Calculated properties

crystal, symmetry, system, observed, functional, remark, result
LiCrS2, "R3m, no. 160", -, "LiCrS2 (phase not stated): ordered moment 2.26 μB (for Cr, 4.2 K)", DFT-r2SCAN, -, "maximum on-site magnetic moment 2.74 μB; Js 0.00 T; lowest energy among non-FM spin configurations, referenced to FM -7 meV per magnetic atom"
ScTi3C4, "Pm-3m, no. 221", -, -, DFT-r2SCAN, -, net magnetic moment μ 0.00 μB/atom
CsAgCl3, "I4/mmm, no. 139", -, -, r2SCAN+rVV10, -, enthalpy of formation -1.41 eV atom⁻¹
CsRh2P2, "I4/mmm, no. 139", -, -, "r2SCAN, from the optical spectrum", -, free-carrier plasma energy 3.38 eV
SrTe3, "Im-3m, no. 229", -, -, DFT-r2SCAN, -, net magnetic moment μ 0.00 μB/atom
ZrAuGa, "F-43m, no. 216", -, -, DFT-r2SCAN, without LO-TO splitting, highest Γ-point phonon frequency 195 cm^-1
AgMgF3, "R-3, no. 148", -, -, r2SCAN with spin-orbit coupling, -, r2SCAN spin splitting at the valence band maximum 0.000 meV; Rashba parameter at the VBM (r2SCAN) 0.00 eV Å; r²SCAN spin-splitting energy ΔE at the CBM 0.000 meV; r2SCAN Rashba coefficient αR at the CBM 0.00 eV Å; valence-band-edge valley splitting calculated with r²SCAN 0.000 meV
MgBeSi2C3, "P6_3/mmc, no. 194", -, -, DFT-r2SCAN, -, enthalpy of formation -0.14 eV atom⁻¹
ZnP2S3, P-1, -, -, DFT-HSE06, -, calculated bandgap energy 1.54 eV
HfSbTe, P4/nmm, -, -, DFT-r2SCAN, -, "spin polarization of the current (negative for minority spin) 0.0 %; ωp,min over all directions 1.41 eV; max. eigenvalue of the ωp tensor 4.97 eV; resistivity × mean free path (ρλ) 20.3 10⁻¹⁶ Ω m²; ρλ figure of merit along the optimum axis 14.8 10⁻¹⁶ Ω m²; resistivity scaling figure of merit ρ0 × λ (worst axis) 81.5 10⁻¹⁶ Ω m²"
LiBeGe, P-6m2, -, -, DFT-PBE, -, calculated density 3.55 g/cm3; ΔE vs. competing phases 114 meV atom⁻¹; cohesive energy Ec 3.10 eV atom⁻¹; DOS at the Fermi level 0.22 per eV per atom
Li2TiN2, P-3m1, -, -, "r2SCAN, of the electrons alone, at long wavelengths", -, RI 2.970; birefringence δ 0.865
SrNi2Ga5, Immm, -, -, DFT-r2SCAN, -, volume 17.1 Å³ per atom
Sr6MgH12Br2, "P-3, no. 147", -, -, "r2SCAN, of the electrons alone, at long wavelengths", -, RI 1.968; birefringence δ 0.023
AgZn, "Pnma, no. 62", -, AgZn (phase not stated): formation enthalpy -14.2 kJ/mol (298 K), DFT-r2SCAN, -, enthalpy of formation -0.03 eV atom⁻¹
Ca(SCN)2, C2/c, -, -, DFT-HSE06, -, calculated direct band gap 4.73 eV
wurtzite InAs, -, -, "InAs (F-43m): cohesive energy 130 kcal/mol; InAs (zincblende, F-43m): density 5.7 g/cm³ (298 K)", r2SCAN+rVV10, -, calculated density 5.60 g/cm3; ΔE vs. competing phases 7 meV atom⁻¹; cohesive energy Ec 3.21 eV atom⁻¹
Na3NbS4, "I-42m, no. 121", -, -, DFT-r2SCAN, -, volume 28.2 Å³ per atom
YSiH, I41/amd, -, -, DFT-r2SCAN, -, "electrical resistivity due to phonon scattering at room temperature in the direction of highest conductivity, calculated with r²SCAN 40.36 micro-ohm cm; ratio of the largest to the smallest principal resistivity calculated with r2SCAN 1.35; Ziman resistivity ρe-ph at T = 77 K (r²SCAN) 5.56 micro-ohm cm; r2SCAN relative temperature coefficient of the electron-phonon resistivity, d(ln ρ)/dT, at room temperature 0.418 % per K; Drude momentum relaxation time at room temperature calculated with r²SCAN 14.4 fs; intraband plasma energy at the r2SCAN level 2.78 eV"
yttrium aluminum garnet (Y3Al5O12), -, -, thermal conductivity 10.7 W/(m K) (295 K), Boltzmann equation in r2SCAN, -, "relative coherence contribution to the lattice thermal conductivity at room temperature (BTE, r2SCAN) 11 %; orientationally averaged κ_lat at room temperature from r2SCAN 9.6 W/m-K; κph anisotropy ratio (max/min, 300 K, r2SCAN-BTE) 1.00; 300 K lattice thermal conductivity (LTC) in the lowest-κ direction from r2SCAN Boltzmann transport calculations 9.58 W/m-K; mean fractional phonon linewidth at room temperature from r²SCAN Boltzmann transport calculations 1.2 %"
rhombohedral perovskite KNbO3, -, -, KNbO3 (Amm2): electronic permittivity 4.69, DFT-r2SCAN, -, high-frequency dielectric constant ε∞ (r2SCAN) 4.87
Tl6SeCl4, "P4/mnc, no. 128", -, -, r2SCAN+rVV10, -, net magnetic moment μ 0.00 μB/atom
BaHoNi2O6, P4/mmm, -, -, DFT-r2SCAN, -, calculated density 7.83 g/cm3; ΔE vs. competing phases 170 meV atom⁻¹; DOS at the Fermi level 0.15 per eV per atom
ordered Cs0.5Na0.5As, "P2_12_12_1, no. 19", -, -, DFT-r2SCAN, -, volume 33.4 Å³ per atom
RbAuH2, "I4/mcm, no. 140", -, -, DFT-r2SCAN, -, volume 19.5 Å³ per atom
Ru3Rh3Ge8, "I-4, no. 82", pair: Rh Ru, -, "a learned potential, in random cells that it relaxed and DFT didn't", -, E_ord (MLIP) 0.0 meV atom⁻¹
CaAuZn, "Pnma, no. 62", "wavelength: 633, thickness: 10", -, "r2SCAN, for the best-conducting or the mean polarisation", -, energy of the lowest-lying plasmon mode for the most conducting or the mean polarization 8.30 eV
Na2PtH6, Fm-3m, "temperature: 300, doping: 20", -, a constant relaxation time in r2SCAN with spin-orbit coupling, -, constant-relaxation-time thermoelectric power for 10²⁰ electrons/cm³ at room temperature -113 μV/K; CRTA Seebeck coefficient α at a p-type carrier density of 10²⁰ cm⁻³ and 300 K 290 μV/K
Ca7Zn4Ga4, "P-43m, no. 215", -, -, "r2SCAN+rVV10, from the Fermi surface", -, ⟨ωp⟩ 0.90 eV
NdIrPt2Be2, "Cmmm, no. 65", -, -, r2SCAN+rVV10, -, enthalpy of formation -0.92 eV atom⁻¹
ThMn2Al5, "Immm, no. 71", -, -, DFT-r2SCAN, -, "transport spin polarisation Pt 32 %; ωp,min over all directions 3.36 eV; max. eigenvalue of the ωp tensor 4.24 eV; resistivity × mean free path (ρλ) 17.0 10⁻¹⁶ Ω m²; ρλ figure of merit along the optimum axis 15.3 10⁻¹⁶ Ω m²; resistivity scaling figure of merit ρ0 × λ (worst axis) 22.2 10⁻¹⁶ Ω m²"
Ca2Cu2I, "P-6m2, no. 187", -, -, r2SCAN+rVV10, -, net magnetic moment μ 0.00 μB/atom